First-principles data

## Hf1 Se8 Ti1 Zr2 [I-42m, no. 121]
r2SCAN results
remark: without LO-TO splitting
maximum zone-center phonon frequency (no LO-TO splitting): 294 cm-1

## zirconium monosilicide (ZrSi) [Cmmm, no. 65]
PBEsol results
remark: without LO-TO splitting
maximum zone-center phonon frequency (no LO-TO splitting): 329 cm-1

## ordered Hf0.5Zr0.5Se2 [I-4m2, no. 119], under an applied pressure of 1.5 GPa
PBEsol results
remark: without LO-TO splitting
maximum zone-center phonon frequency (no LO-TO splitting): 215 cm-1

## Al1 In1 O6 Sc2 [R3, no. 146]
SevenNet-0 (machine-learned potential) results
remark: without LO-TO splitting
maximum zone-center phonon frequency (no LO-TO splitting): 633 cm-1

## rock-salt lead telluride [Fm-3m, no. 225], +1.5% strain along [001], no Poisson relaxation
PBE results
remark: without LO-TO splitting
maximum zone-center phonon frequency (no LO-TO splitting): 26 cm-1
expt.: unstrained PbTe (rock salt, Fm-3m): highest zone-centre phonon 18 cm⁻¹ (5 K, optical spectroscopy)

## Ag1 Fe1 Pd6 [P4/mmm, no. 123]
PET-OMat-S (machine-learned potential) results
remark: without LO-TO splitting
maximum zone-center phonon frequency (no LO-TO splitting): 210 cm-1

## Mo1 O9 Te2 [Cmmm, no. 65]
PET-OMAD-S (machine-learned potential) results
remark: without LO-TO splitting
maximum zone-center phonon frequency (no LO-TO splitting): 849 cm-1

## Sc8InGaAl2N12 [P-1], -1.5% biaxial strain in the (001) plane
r2SCAN results
remark: without LO-TO splitting
maximum zone-center phonon frequency (no LO-TO splitting): 741 cm-1

## AlBP2 [P-6m2]
LDA results
remark: without LO-TO splitting
maximum zone-center phonon frequency (no LO-TO splitting): 730 cm-1

## Al1 Ga1 In1 S6 Sc1 [Cm, no. 8]
SevenNet-0 (machine-learned potential) results
remark: without LO-TO splitting
maximum zone-center phonon frequency (no LO-TO splitting): 362 cm-1

## N2 Sr2 Zn1 [I4/mmm, no. 139]
PBEsol results
remark: without LO-TO splitting
maximum zone-center phonon frequency (no LO-TO splitting): 661 cm-1

## Cd2 Hf1 O6 Zr1 [Fm-3m, no. 225]
SevenNet-l3i5 (machine-learned potential) results
remark: without LO-TO splitting
maximum zone-center phonon frequency (no LO-TO splitting): 898 cm-1

## α-SnO [P4/nmm]
PBEsol+D3(BJ) results
remark: without LO-TO splitting
maximum zone-center phonon frequency (no LO-TO splitting): 478 cm-1

## lanthanum silver oxysulfide (LaAgOS) [P3m1, no. 156], under biaxial strain of +0.8% in the (0001) plane
PBE results
remark: without LO-TO splitting
maximum zone-center phonon frequency (no LO-TO splitting): 252 cm-1

## MnVSb2 [P-3m1]
SevenNet-0 (machine-learned potential) results
remark: without LO-TO splitting
maximum zone-center phonon frequency (no LO-TO splitting): 226 cm-1

## Ge1 Mg2 O6 Si1 [R3, no. 146]
MACE-MPA-0 (machine-learned potential) results
remark: without LO-TO splitting
maximum zone-center phonon frequency (no LO-TO splitting): 741 cm-1

## Al5P3N2 [R3m]
PET-MAD-S 1.6 (machine-learned potential) results
remark: without LO-TO splitting
maximum zone-center phonon frequency (no LO-TO splitting): 726 cm-1

## TaC [P-6m2], on the lattice of MoC
PBE results
remark: without LO-TO splitting
maximum zone-center phonon frequency (no LO-TO splitting): 642 cm-1

## rutile SnO2 [P42/mnm], +2.4% biaxial strain in the (110) plane, other dimensions held
PET-MAD-S 1.6 (machine-learned potential) results
remark: without LO-TO splitting
maximum zone-center phonon frequency (no LO-TO splitting): 712 cm-1
expt.: unstrained SnO2 (rutile, P42/mnm): highest zone-centre phonon 779.2 cm⁻¹ (powder, Raman)

## zinc-blende gallium arsenide [F-43m, no. 216], under biaxial strain of -1.5% in the (110) plane
bond-order (force field) results
remark: without LO-TO splitting
maximum zone-center phonon frequency (no LO-TO splitting): 313 cm-1
expt.: unstrained GaAs (F-43m): highest zone-centre phonon 269 cm⁻¹ (far-infrared ellipsometry)

## L12 TaRh3 [Pm-3m]
PBEsol results
remark: without LO-TO splitting
maximum zone-center phonon frequency (no LO-TO splitting): 229 cm-1

## gallium telluride (GaTe), free-standing 2D crystal, under an in-plane biaxial strain of +6%
WC results
remark: without LO-TO splitting
maximum zone-center phonon frequency (no LO-TO splitting): 268 cm-1

## Ag1 I2 Tl1 [I4/mcm, no. 140], under biaxial strain of -1% in the (001) plane
PBEsol results
remark: without LO-TO splitting
maximum zone-center phonon frequency (no LO-TO splitting): 139 cm-1

## Ca2 Cl2 Fe1 O2 [I4/mmm, no. 139]
MACE-MPA-0 (machine-learned potential) results
remark: without LO-TO splitting
maximum zone-center phonon frequency (no LO-TO splitting): 554 cm-1

## Be4Se3S [P-43m]
LDA results
remark: doubtful; without LO-TO splitting
maximum zone-center phonon frequency (no LO-TO splitting): 670 cm-1

## beta-MoSi2 [P6222]
PBEsol results
remark: without LO-TO splitting
maximum zone-center phonon frequency (no LO-TO splitting): 416 cm-1
expt.: MoSi2 (I4/mmm): highest zone-centre phonon 440 cm⁻¹ (Raman scattering)

## 2H beta-gallium selenide, under biaxial strain of -0.8% in the (0001) plane
vdW-DF-cx results
remark: without LO-TO splitting
maximum zone-center phonon frequency (no LO-TO splitting): 308 cm-1
expt.: unstrained GaSe (hexagonal layered (beta), P63/mmc): highest zone-centre phonon 306.4 cm⁻¹ (single crystal, Raman scattering)

## SiC [P-6m2], -1% uniaxial strain along [1-100]
GFN1-xTB (tight binding) results
remark: without LO-TO splitting
maximum zone-center phonon frequency (no LO-TO splitting): 906 cm-1
expt.: unstrained SiC (3-layer polytype, F-43m): highest zone-centre phonon 795 cm⁻¹ (Raman)

## cubic perovskite strontium titanate, keeping the BaTiO3 lattice
PBE results
remark: without LO-TO splitting
maximum zone-center phonon frequency (no LO-TO splitting): 456 cm-1
expt.: unstrained SrTiO3 (cubic perovskite, Pm-3m): highest zone-centre phonon 546 cm⁻¹ (earlier experimental reports)

## Br1 Ca1 P1 Sr1 [P4/mmm, no. 123]
PET-MAD-S 1.6 (machine-learned potential) results
remark: without LO-TO splitting
maximum zone-center phonon frequency (no LO-TO splitting): 219 cm-1

## Ba2 Mo1 O6 Zn1 [Fm-3m, no. 225]
MACE-MPA-0 (machine-learned potential) results
remark: without LO-TO splitting
maximum zone-center phonon frequency (no LO-TO splitting): 735 cm-1
expt.: highest zone-centre phonon 785 cm⁻¹ (powder, Raman)

## tetragonal zirconia, under biaxial strain of +2.4% in the (001) plane
PBEsol results
remark: without LO-TO splitting
maximum zone-center phonon frequency (no LO-TO splitting): 626 cm-1
expt.: unstrained ZrO2 (tetragonal, P42/nmc): highest zone-centre phonon 648 cm⁻¹ (powder, Raman spectroscopy)